Simulation summary

compound	symmetry	system	lab value	method	remark	result
orthorhombic Cu₃Ge	-	-1% [001] uniaxial strain	-	DFT-PBEsol	without LO-TO splitting	highest Γ-point phonon frequency 244 cm⁻¹
MgBeGe₂P₄	I4̄, No. 82	at the lattice parameters of MgBeSn₂P₄	-	DFT (LDA)	-	calculated E_g (direct) 0.847 eV
ZrTa₃Ge₂	I4mm, No. 107	-	-	DFT-r2SCAN	-	calculated energy band gap 0.00 eV
GaSb	R-3m	-1% uniaxial strain along [0001]	-	PET-MAD-S 1.6 (machine-learned potential)	-	strain energy 0.820 meV atom⁻¹; applied uniaxial stress (σ > 0 for tension) -0.889 GPa
CsYIn2I6	R3	-	-	DFT (LDA)	-	enthalpy of formation -1.37 eV atom⁻¹
Bi₂TeO₆	Ccce, No. 68	-	-	DFT-r2SCAN	-	mass density 8.208 g/cm³; mean distance to the closest neighbouring atom 2.049 Å; lattice parameter a 5.657 Å; unit-cell parameter b 16.18 Å; lattice constant c 5.673 Å; Te-site bond length averaged over the 4 nearest neighbours 1.837 Å
VRh	P2/m	+2% biaxial strain in the (001) plane	unstrained VRh (P4/mmm): volume 13.58 Å³/atom (diffraction)	DFT-HSE06	-	volume per atom 13.5 Å³/atom
Li₂BaZrO₄	I4̄2m, No. 121	-	-	DFT-PBEsol	-	volume per atom 13.8 Å³/atom
Hg₃ZnSTe₃	R3m, No. 160	-	-	DFT (LDA)	-	polycrystalline shear modulus in the Voigt-Reuss-Hill approximation 15.89 GPa; Hill Young's modulus E_H 43.18 GPa; C11 76.38 GPa; C12 38.88 GPa; C13 35.63 GPa; C33 86.74 GPa
InCuSb	F-43m	on the lattice of AgCuSb	-	DFT-HSE06	doubtful	density of states N(E) averaged over approximately E_F ± 0.2 eV 0.370 states/eV per atom; average electron speed at the Fermi level 10.33 10⁵ m/s
Ba₂SrCa	F4̄3m, No. 216	-	-	HISS+SOC	-	density of states N(E) averaged over approximately E_F ± 0.2 eV 1.217 states/eV per atom
Lu₄O₄HF₃	Pm, No. 6	-	-	DFT-PBEsol	doubtful	harmonic mean of the directional hole effective masses 2.364 m0
Au2ZnSnSeTe3	Cm	-	-	DFT-PBEsol	-	enthalpy of formation -0.13 eV atom⁻¹
Fr₂TlGaCl₆	Fm3̄m, No. 225	at the lattice parameters of Fr₂TlInCl₆	-	DFT-HSE06	-	minimum optical phonon frequency ω_min at the Γ point (imaginary modes negative) 17.38 cm⁻¹
Ti₂N	P3̄m1, No. 164	-	-	MACE-MPA-0 (machine-learned potential)	-	minimum optical phonon frequency ω_min at the Γ point (imaginary modes negative) 188.3 cm⁻¹
Sc₂InN₃	C2/m, No. 12	-	-	DFT-PBEsol	-	minimum optical phonon frequency ω_min at the Γ point (imaginary modes negative) 126.6 cm⁻¹
CsAgS	P63/mmc	on the lattice of RbAgS	-	DFT-HSE06	-	mean distance to the closest neighbouring atom 2.872 Å; Cs-site bond length averaged over the 12 nearest neighbours 3.537 Å
MgGeSnS₃	P3m1, No. 156	-	-	PET-OMat-S (machine-learned potential)	-	volume per atom 21.1 Å³/atom
TaNb₅Co₂	I4/mmm, No. 139	-	-	DFT-PBEsol	-	K_0 203 GPa
Ta3Mo5	Cmmm	-	-	DFT-r2SCAN	-	enthalpy of formation -0.17 eV atom⁻¹
HfTiCu	P4/nmm, No. 129	-	-	DFT-PBEsol	doubtful	Drude ħω_p (c-axis component) 2.945 eV
Nb₁₁Ni	Immm, No. 71	-	-	DFT-PBEsol	-	Debye temperature from elastic wave velocities 269.1 K
Ga₅AlP₄Sb₂	Pmm2, No. 25	(001)-plane biaxial strain: -0.75%	-	DFT-r2SCAN	-	strain energy 1.029 meV atom⁻¹; direction-averaged in-plane stress σ_ip (positive for tension) -0.969 GPa
Hg6S5Se	C222	-	-	DFT-PBEsol	-	volume per atom 25.9 Å³/atom